wolframite-type MgWO₄ [P2/c] / PET-OMat, harmonic, on a structure that the potential relaxed and DFT didn't (remark: without LO-TO splitting) / top zone-centre optical mode 864 cm⁻¹ [measured: highest zone-centre phonon 917 cm⁻¹ (Raman spectroscopy)]
thenardite (Na₂SO₄) / HSEsol / low-frequency dielectric constant 5.6 [measured: static permittivity 7.9 (298 K)]
CaTe2O5 [P21/c] / HSE06+D3 / unit cell dimension a 9.313 Å / cell length b 5.606 Å / unit cell dimension c 10.944 Å / β 115.24 °
EuZn₂P₂ [P3̄m1] / revPBE+D3 / unit cell dimension a 3.996 Å / unit cell dimension c 6.703 Å [measured: a = 4.078, c = 6.983 Å (15 K, powder XRD)]
chalcopyrite CdSiAs₂ / DFT-r2SCAN / unit cell dimension a 5.923 Å / unit cell dimension c 10.905 Å [measured: a = 5.884, c = 10.882 Å (chalcopyrite, 298 K)]
cubic antiperovskite MgNi₃C / PBE+D3 / volume per atom 10.8 A^3/atom
K₂Te [Fm3̄m] / vdW-DF3-opt2 / unit cell dimension a 8.095 Å [measured: a = 8.15 Å (fluorite, X-ray diffraction)]
CdCl2-type FeCl₂ / r2SCAN0 / m_spin(Fe) 3.66 μB [measured: ordered moment 4.5 μB (for Fe, neutron diffraction)]
Ti2SnC MAX phase [P63/mmc] / HSE06+D3 / E_f -0.90 eV/atom
löllingite-type RuAs₂ / vdW-DF-cx / volume per atom 16.7 A^3/atom [measured: volume 16.61 Å³/atom (diffraction)]
cubic Laves phase HoRh₂ / DFT (LDA) / volume per atom 16.5 A^3/atom [measured: volume 17.06 Å³/atom (diffraction)]
TmPO4 [I41/amd] / MS2 / C33 393 GPa / C44 82.4 GPa / C66 23.0 GPa [measured: C44 67 GPa (zircon, earlier measurement), C66 16 GPa (zircon, earlier measurement)]
CaWO4 [I41/a] / BEEF-vdW / volume per atom 13.8 A^3/atom [measured: volume 13.02 Å³/atom (298 K, diffraction)]
FeB-type MnB / DFT-PBE / E_f -0.49 eV/atom [measured: formation enthalpy -75.3 kJ/mol (orthorhombic, 298.15 K)]
pyrite-type SiAs₂ [Pa3̄] / r2SCAN+D4 / E_f 0.00 eV/atom [measured: SiAs2 (Pbam): formation enthalpy -11.1 kJ/mol (298 K, direct synthesis drop calorimetry)]
CsCl-type TlI [Pm-3m] / PET-MAD, harmonic, on a structure that the potential relaxed and DFT didn't / zone-center TO phonon frequency 25.1 cm⁻¹ [measured: zone-centre TO phonon 52 cm⁻¹ (CsCl type)]